Computed values

Within GGA-PBE, a (100) slab of ordered AlSe0.5S0.5 (space group Pmn21, #31) (5.6 Å thick film) is found to have a surface energy of 0.61 J/m².
Within PET-OMat-S (machine-learned potential), a (010) slab of SnGe3Se2Te2 (space group Cm, #8) (6.2 Å thick film) is found to have a surface energy of 0.33 J/m².
A mercury-for-indium substitution (Hg_In) in ordered In0.5Ga0.5N (space group P3m1, #156) (1/9 substitution) was studied in SCAN, where its M_tot per cell equals 1 Bohr magnetons and its max. atomic spin moment m_s equals 0.174 Bohr magnetons.
A (010) slab of In3PAsSb (space group Cm, #8) (8.7 Å thick film) was studied in r²SCAN, where its surface energy equals 0.52 J/m².
A (100) slab of In3Al2As2Sb3 (space group Imm2, #44) (8.9 Å thick film) was studied in LDA (remark: doubtful: it includes the strain energy of another functional's geometry), where its surface energy equals 0.61 J/m².
Within GGA-PBE, a (110) slab of SrMg (space group Pm-3m, #221) (17.8 Å thick film) is found to have a surface energy of 0.49 J/m².
CdZnSn2O6 (space group R3) was studied in HSE, where its calculated band-gap energy equals 2.69 eV.
Ga2AsBi (space group P3m1) was studied in PET-OMat-S (machine-learned potential) (remark: without LO-TO splitting), where its highest Γ-point phonon frequency equals 221 cm⁻¹.
Within MACE-MPA-0+D3(BJ) (machine-learned potential), a free-standing 2D crystal of ordered InSe0.5S0.5 (space group R3m, #160) (3-layer stack) is found to have a cleaving energy of 0.26 J/m².
In3Al2GaS3Se3 (space group Cm, #8) was studied in PET-OMat-S+D3(BJ) (machine-learned potential), where its B_0 equals 31 GPa.
A (110) slab of HfNF (space group F-43m, #216) (9.1 Å thick film) was studied in PET-OMAD-S (machine-learned potential), where its surface energy equals 1.13 J/m².
Within PET-MAD-S 1.6 (machine-learned potential), AuAgI2 (space group R3m, #160) is found to have a formation energy from the elements of -0.22 eV per atom.
Within GGA-PBEsol, a (010) slab of ordered W0.5Mo0.5 (space group Cmmm, #65) (6.7 Å thick film) (remark: doubtful: it includes the strain energy of another functional's geometry) is found to have a surface energy of 3.57 J/m².
A (001) slab of alpha-LiFeO2-type lithium indium oxide (9.3 Å thick film) was studied in HSE06@PBE, where its calculated band-gap energy equals 2.31 eV. Experiment gives bulk LiInO2 (tetragonal, I41/amd) a band gap of 4.0 eV (powder, UV-vis diffuse reflectance).
A free-standing 2D crystal of ZrSnS4 (space group P2/m, #10) (2-layer stack) was studied in PBE+D3(BJ), where its electron affinity (EA) equals 6.33 eV.
Co2TiSnO6 (space group R3, #146) was studied in GGA-PBE, where its average volume per atom equals 11.1 Å³/atom.
SnGeSi6O16 (space group C2/m, #12) was studied in GGA-PBE, where its density ρ equals 4.853 g/cm3, its mean distance to the closest neighbouring atom equals 1.813 Å, its cell length a equals 8.638 Å, its unit-cell parameter b equals 5.589 Å, its unit cell dimension c equals 9.704 Å and its cell angle beta (conventional cell) equals 115.9 deg.
LaIrGe3 (space group I4mm, #107) was studied in GGA-PBEsol, where its formation energy from the elements equals -0.77 eV per atom.
The (100) surface of Mg5S3Te2 (space group I-4m2) (6.4 Å film) was studied in GGA-PBE, where its E_vac − E_VBM equals 5.18 eV.
A free-standing 2D crystal of Mo4SeS3Te4 was studied in GGA-PBEsol (remark: doubtful: the cell and its end members may not have kept one structure), where its enthalpy of mixing from the two-dimensional end members MoSeTe and MoSTe of the same structure type equals -2.142 meV per atom.
Within r²SCAN, the neutral palladium vacancy (V_Pd) in FePtPd2Ni4 (space group P4mm, #99) (32 atoms per supercell) is found to have a mean radial displacement of the defect's first coordination shell (positive outward) of -0.056 Å and a maximum host-atom displacement Δr_max of 0.134 Å.
HgInGaTe4 (space group I-4, #82) was studied in GW (G₀W₀@PBE), where its calculated band-gap energy equals 0.98 eV.
TiSnS2Se2 (space group P2/m, #10) was studied in PBE+D3(BJ), where its average volume per atom equals 21.9 Å³/atom.
A (010) slab of orthorhombic palladium monogermanide (3.6 Å thick film) was studied in LDA, where its work function φ equals 4.98 eV.
The (010) surface of Pd4Co2Si3 (space group Amm2) (10.3 Å film) was studied in GGA-PBEsol, where its average DOS within approximately ±0.2 eV of the Fermi level equals 0.659 states/eV per atom, its spin polarization near E_F equals -37.55 % and its max. atomic spin moment m_s equals 0.766 Bohr magnetons.
Within GGA-PBEsol, an aluminum-for-zinc substitution (Al_Zn) in ordered Cd0.5Zn0.5O (space group P-4m2, #115) (1/8 substitution) is found to have a cell length a of 3.334 Å, a unit cell dimension c of 4.918 Å, a doped-site bond distance d_avg, averaged over the 4 nearest neighbours of 1.800 Å and a change in average atomic volume of -0.668 %.
A (110) slab of full-Heusler Co2FeAl (4.0 Å thick film) was studied in GGA-PBEsol, where its mean distance to the closest neighbouring atom equals 2.357 Å, its slab thickness between the outermost nuclei equals 2.349 Å and its min. internuclear distance equals 2.317 Å.
Within rSCAN, a (111) slab of cubic strontium fluoride (space group Fm-3m, #225) (13.5 Å thick film) is found to have an E_vac − E_VBM of 8.15 eV. As measured, SrF2 (Fm-3m) has an ionisation energy of 10.96 eV (printed as work function, counted from valence band top).
Within r²SCAN+D3(BJ), the neutral sulfur vacancy (V_S) in MoSSe (space group Pnma, #62) (relative to the pure elements, supercell of 24 atoms) is found to have an E_f of 3.58 eV.
An oxygen-for-nitrogen substitution (O_N) (next to 3 In and 1 Sc) in ordered Sc0.5In0.5N (space group P3m1, #156) (1/18 substitution) was studied in r²SCAN, where its cell length a equals 3.554 Å, its unit cell dimension c equals 5.497 Å, its doped-site bond distance d_avg, averaged over the 4 nearest neighbours equals 2.193 Å and its change in average atomic volume equals 0.674 %.
A free-standing 2D crystal of WMoS2Se2 (space group Cm, #8) (2-layer stack) was studied in HSE06@PBE (remark: doubtful), where its electron affinity (EA) equals 3.49 eV.
Within GGA-PBEsol, a (10-10) slab of indium (space group P63/mmc, #194) (5.8 Å thick film) is found to have a calculated band-gap energy of 0.00 eV. When bulk In (I4/mmm) is measured, the band gap is 0 eV (a metal, no gap).